Calculations on manganese lanthanum carbide (MnLa2C2) (I4/mmm, #139) with DFT-PBEsol yield an enthalpy of formation of 0.06 eV atom⁻¹.

Calculations on Ag2LaSbTe3S (Pm, #6) with DFT-r2SCAN yield a mass per unit volume of 6.407 g/cm3, an avg. NN distance rNN of 2.801 Å, an a-axis lattice constant of 7.619 Å, a b-axis length of 4.303 Å, a lattice constant c of 7.778 Å and a β (conventional cell) of 115.1 degrees.

With r2SCAN0, we obtain for C5H10N2O7P2 (P-1, #2) (at 2 GPa) a calculated smallest valence-to-conduction band gap at the same k-point of 7.266 eV.

With DFT-r2SCAN, we obtain for EuHCl (P4/nmm, #129) (-0.5% uniaxial strain along [110]) a net magnetic moment μ of 2.33 Bohr magnetons per atom.

With DFT (LDA), we obtain for CsRbCu4Cl4I2 (Pm, #6) (remark: doubtful: it includes the strain energy of another functional's geometry) an enthalpy of formation of -1.02 eV atom⁻¹.

Calculations on CrRu intermetallic (Pm-3m, #221) with DFT-PBEsol yield a compression modulus of 259 GPa.

Calculations on Ag (Fm-3m) (+0.75% biaxial strain in the (111) plane) with LAK (remark: doubtful: the k-mesh, or the interpolation on it, may be too coarse) yield a cell volume per atom of 19.5 Å3/atom. In experiments on unstrained Ag (Fm-3m), the volume is 17.06 Å³/atom (diffraction).

With MS2, we obtain for Rb2Sb2TeSe3 (P1, #1) (remark: doubtful: it includes the strain energy of another functional's geometry) an enthalpy of formation of -0.67 eV atom⁻¹.

With DFT-PBEsol, we obtain for InGa4N3Sb2 (Imm2, #44) a density of states N(E) averaged over approximately EF ± 0.2 eV of 0.304 states/eV per atom.

Calculations on Sr2CaMgCu4Sb4 (C2/m, #12) (+1% biaxial strain in the (001) plane) with rev-vdW-DF2 yield a density of states N(E) averaged over approximately EF ± 0.4 eV of 0.124 states/eV per atom.

Calculations on VCu3 intermetallic (Fm-3m, #225) with PET-OMat-S (machine-learned potential) yield a cell volume per atom of 12.2 Å3/atom.

With TM, we obtain for Hf2Pt2Co2ZnGa (P-4m2, #115) a net magnetic moment μ of 0.37 Bohr magnetons per atom.

Calculations on barium aluminum zirconium oxide (BaAl2ZrO6) (R32, #155) with DFT-PBEsol (remark: doubtful: two programs disagree under PBEsol) yield an electron band mass of 1.44 m₀.

Calculations on CoNiPd4 intermetallic (Amm2, #38) (on the lattice of IrNiPd4) with DFT-PBEsol yield a density of states N(E) averaged over approximately EF ± 0.2 eV of 1.527 states/eV per atom, a degree of spin polarisation around EF of -77.65 % and a highest spin magnetic moment among all atomic sites of 2.098 Bohr magnetons.

Calculations on C2H7N3O2 (P-1, #2) (-1.2% biaxial strain in the (010) plane) with rVV10 yield a cell volume per atom of 7.7 Å3/atom. When unstrained C2H7N3O2 (P-1) is measured, the volume is 7.98 Å³/atom (293 K, diffraction).

Calculations on CH8N4O4Te (P-1) with r2SCAN+D3(BJ) yield a harmonic mean of the directional hole effective masses of 2.614 m₀.

With optB88-vdW, we obtain for Ta3Nb2Rh intermetallic (P4/mmm, #123) a density of states N(E) averaged over approximately EF ± 0.2 eV of 0.836 states/eV per atom.

With DFT-HSE06, we obtain for Sr4NbSb3O14 (Cm, #8) (+2% biaxial strain in the (001) plane) a calculated smallest valence-to-conduction band gap at the same k-point of 2.022 eV.

Calculations on cadmium mercury zinc telluride (CdHgZnTe3) (I4mm, #107) (at 1 GPa) with PBEsol+D3(BJ) yield a density of states N(E) averaged over approximately EF ± 0.2 eV of 0.485 states/eV per atom.

With PET-MAD-S 1.6 (machine-learned potential), we obtain for Ag5Cu3 intermetallic (I4mm, #107) a compression modulus of 101 GPa.

With DFT-HSE06, we obtain for Li3PSe4 (Pmn21, #31) a cell volume per atom of 23.2 Å3/atom.

With mBJ, we obtain for Cd3Se2S (Pm, #6) a harmonic mean of the directional hole effective masses of 0.510 m₀.

With MACE-MPA-0 (machine-learned potential), we obtain for In3Al5PAs7 (R3m, #160) a cell volume per atom of 25.1 Å3/atom.

Calculations on Pt5Cu intermetallic (P-62m, #189) with SevenNet-l3i5 (machine-learned potential) yield a cell volume per atom of 15.2 Å3/atom.

Calculations on beta-O (-1% biaxial strain in the (0001) plane) with TM yield a net magnetic moment μ of 1.00 Bohr magnetons per atom.

Calculations on ilmenite NiTiO3 (R-3) with DFT-PBEsol yield a highest spin magnetic moment among all atomic sites of 1.450 Bohr magnetons. When it is measured, the ordered moment is 2.2 μB (trigonal, for Ni, 4.2 K).

With MACE-MPA-0 (machine-learned potential), we obtain for TaCu2 intermetallic (I4/mmm, #139) (remark: without LO-TO splitting) an ω_max(Γ) of 195 cm^-1.

With SOGGA, we obtain for RbAs4N3O6 (P6/mmm) (on the lattice of KAs4N3O6) a median optical transition energy of 7.066 eV.

Calculations on potassium titanium selenide (KTiSe2) (C2/c, #15) (on the lattice of RbTiSe2) with LAK yield a calculated VBM–CBM gap of 1.14 eV.

With LDA+U, we obtain for cubic perovskite TlMnF3 (+2% uniaxial strain along [001]) an electron band mass of 0.45 m₀.

With DFT-PBEsol, we obtain for MnCo4Ga3 (Pmmm) (+1.6% biaxial strain in the (100) plane) a cell volume per atom of 11.7 Å3/atom.

Calculations on Ta3Cr2Mo4 (P-3m1) with MACE-MPA-0 (machine-learned potential) (remark: without LO-TO splitting) yield an ω_max(Γ) of 227 cm^-1.